compound & space group & experiment & theory & remark & E_f [eV atom⁻¹] \\
\hline
Lu₆P₃TeSe₂ & C2/m & - & r2SCAN+D3(BJ) & - & -1.85 \\
Sr-Zn compound Sr₂Zn₃ & P-3m1 & - & PET-OMat-S (machine-learned potential) & - & -0.19 \\
potassium silver fluoride (KAgF₂) & R-3m & - & RPA@r2SCAN & - & -1.93 \\
Si₂MoVN₄ & P3m1 & - & LAK & doubtful: it includes the strain energy of another functional's geometry & -0.47 \\
Na₂GeBr₄ & Cmmm & - & DFT-LDA & - & -1.40 \\
Ti₂TaC₂N & P3m1 & - & GGA-PBEsol & - & -1.13 \\
SnGeTe₄ & P-42c & - & PET-OMat-S (machine-learned potential) & - & -0.06 \\
AlSiP & P3m1 & - & SCAN+rVV10 & - & -0.44 \\
hafnium zirconium tantalum silicide (HfZrTa₂Si₂) & Cm & - & r2SCAN+SOC & - & -0.68 \\
yttrium silver selenide (YAgSe₂) & C2/m & - & r2SCAN+D3(BJ)-ATM & doubtful: it includes the strain energy of another functional's geometry & -1.43 \\
niobium aluminum carbide (Nb₂AlC) & R-3m & - & RPA@r2SCAN & - & -0.49 \\
niobium cobalt silicide (Nb₂CoSi₂) & Immm & - & MACE-MPA-0 (machine-learned potential) & - & -0.68 \\
kesterite-type SnCu₂MgSe₄ & - & - & MS0 & - & -0.52 \\
Ca-Cu-Au-Bi compound Ca₆CuAu₂Bi₃ & Immm & - & r2SCAN+D4 & doubtful: it includes the strain energy of another functional's geometry & -0.75 \\
Au-Zn compound AuZn & I4₁/amd & AuZn (Pm-3m): formation enthalpy = -46.1 kJ/mol (298 K) & GGA-PBEsol & - & -0.23 \\
gallium aluminum phosphide (GaAlP₂) & Pmm2 & - & AM05 & doubtful: it includes the strain energy of another functional's geometry & -0.47 \\
Mg-La-Cu-Ga compound MgLaCuGa & F-43m & - & rVV10 & - & -0.34 \\
Ta-W compound Ta₃W₂ & R-3m & - & RPA@r2SCAN & - & -0.07 \\
ScB₃As₄ & P-4m2 & - & DFT-LDA & - & -0.06 \\
In-Ni compound In₃Ni₂ & Immm & In3Ni2 (P-3m1): formation enthalpy = -104 kJ/mol (at 298 K) & GGA-PBEsol & - & 0.03 \\
La-Pd-Ir-In compound La₂PdIrIn₄ & Amm2 & - & SOGGA & - & -0.63 \\
Ba-Pd-Li-Ga compound BaPdLiGa & R3m & - & MS1 & - & -0.54 \\
ZrTiV2N2 & Pm & - & PET-OMat-S (machine-learned potential) & - & -1.07 \\
indium gallium arsenide (In₃GaAs₄) & Pmm2 & - & WC & - & -0.23 \\
barium calcium oxide (BaCa₂O₃) & Immm & - & HSE & - & -2.75 \\
La2Cu & Pnnm & - & BLYP & - & 0.02 \\
V₃SnC₂Ge₂ & Pmm2 & - & GGA-PBEsol & - & 0.46 \\
Mg-Al-Sn compound Mg₄AlSn & P4/mmm & - & HSE & - & -0.04 \\
sodium lead iridium hydride (NaPbIrH₆) & P3m1 & - & DFT-LDA & - & -0.30 \\
calcium scandium antimonide (CaScSb) & I4/mmm & - & MS-PBEl & - & -0.83 \\
Mg-Zr-In compound Mg₂Zr₃In₃ & C222 & - & r2SCAN+SOC & doubtful: it includes the strain energy of another functional's geometry & -0.15 \\
ZnGeO₃ & R32 & - & r2SCAN+rVV10 & - & -1.77 \\